DFT results

crystal  symmetry  method  volume per atom [Å3/atom]  measured
NaPb2SbS4  Fmm2  r2SCAN+rVV10  25.3  -
Mg3Pd2AuH3  P-3m1  r2SCAN meta-GGA  12.1  -
MoAsTe2  P-3m1  rev-vdW-DF2  25.4  -
MoIrP  Pnma  r2SCAN meta-GGA  13.8  -
Nb<sub>3</sub>In  Fm-3m  r2SCAN meta-GGA  18.8  Nb3In (Pm-3n): volume = 18.64 Å³/atom (diffraction)
δ-Pd<sub>2</sub>Al<sub>3</sub>  P-3m1  r2SCAN+rVV10  15.8  -
chalcopyrite lithium aluminum telluride  -  r2SCAN+rVV10  29.8  -
LaPt<sub>2</sub>Zn<sub>2</sub>H  I4/mmm  r2SCAN meta-GGA  17.4  -
Na3BaSrN  R3m  r2SCAN meta-GGA  35.6  -
Sc2Cr3O12  Pbcn  r2SCAN meta-GGA  16.2  -
CaThV<sub>2</sub>O<sub>8</sub>  I-4m2  r2SCAN meta-GGA  14.2  -
LiSb<sub>2</sub>Te  P4/mmm  r2SCAN+rVV10  25.8  -
NaZnVO<sub>4</sub>  Pc  r2SCAN meta-GGA  15.3  -
LaCu<sub>4</sub>PO  Cmcm  DFT (PBEsol)  14.4  -
La3Ni2Ge2P  R-3m  r2SCAN meta-GGA  22.9  -
MgCr2O7  R-3  r2SCAN+rVV10  15.8  -